Simulation summary

Calculations on brownmillerite Sr2Co2O5 (space group Ima2, orthorhombic) with MS2 yield a cell parameter a of 16.027 Å, a length of lattice vector b of 5.439 Å and a cell parameter along the c axis of 5.362 Å. Measurements on it find a = 15.778, b = 5.574, c = 5.47 Å (diffraction, on the paper's own axes). Calculations on half-Heusler TiCoSb with revPBE yield a speed of sound for longitudinal waves of 5.65 km/s, a transverse sound velocity of 3.18 km/s and a Debye temperature TD of 406 K. Measurements on it find a longitudinal speed of sound of 5.691 km/s (half-Heusler, ceramic), a transverse speed of sound of 3.23 km/s (half-Heusler, ceramic) and a Debye temperature of 417 K (half-Heusler, from elastic constants, sound velocity measurement). With PBE+D3, we obtain for monoclinic La2Ti2O7 (remark: of the electrons alone, at long wavelengths) a refractive index n of 2.37 and a Δn of 0.129. With r²SCAN, we obtain for Cs2HgSn3Se8 (space group P2_12_12_1, orthorhombic) a mean atomic volume of 35.3 Å³ per atom. As measured, it has a volume of 33.20 Å³/atom (293 K, diffraction).